{"compound": "AgGaGeO₄", "space_group": "I-4", "method": "MACE-MPA-0 (machine-learned potential)", "energy of formation [eV per atom]": -1.54}
{"compound": "NiLi₇", "space_group": "Fm-3m", "method": "GGA-PBEsol", "energy of formation [eV per atom]": 0.10}
{"compound": "TaTi₂W₃", "space_group": "P4/mmm", "method": "HSE06 hybrid DFT", "energy of formation [eV per atom]": 0.12}
{"compound": "cesium tribromide", "space_group": "R-3m", "method": "AM05", "remark": "doubtful: it includes the strain energy of another functional's geometry", "energy of formation [eV per atom]": -1.01, "lab value": "CsBr3 (Pnma): formation enthalpy = -432.6 kJ/mol, or -1.121 eV/atom (298.15 K, National Bureau of Standards evaluation of measurements)"}
{"compound": "V₄InC₂Sb", "space_group": "P-6m2", "method": "r²SCAN+SOC", "energy of formation [eV per atom]": -0.41}
{"compound": "Ti₆HfAl", "space_group": "P-6m2", "method": "MS-PBEl", "energy of formation [eV per atom]": -0.07}
{"compound": "NiCu₆Zn", "space_group": "P4/mmm", "method": "HSE06 hybrid DFT", "remark": "doubtful: it includes the strain energy of another functional's geometry", "energy of formation [eV per atom]": 0.00}
{"compound": "HfPd₂In", "space_group": "Fm-3m", "method": "GGA-PBEsol", "energy of formation [eV per atom]": -0.72}
{"compound": "InB₄NP₄", "space_group": "R3m", "method": "GGA-PBEsol", "energy of formation [eV per atom]": -0.33}
{"compound": "BaZn₂Si₂", "space_group": "I4/mmm", "method": "DFT-LDA", "remark": "doubtful: it includes the strain energy of another functional's geometry", "energy of formation [eV per atom]": -0.36}
{"compound": "Y6AlSnC2", "space_group": "Fm-3m", "method": "HSE06 hybrid DFT", "energy of formation [eV per atom]": -0.70}
{"compound": "Na2AcLaSe4", "space_group": "P2/m", "method": "r²SCAN+SOC", "remark": "doubtful: it includes the strain energy of another functional's geometry", "energy of formation [eV per atom]": -2.01}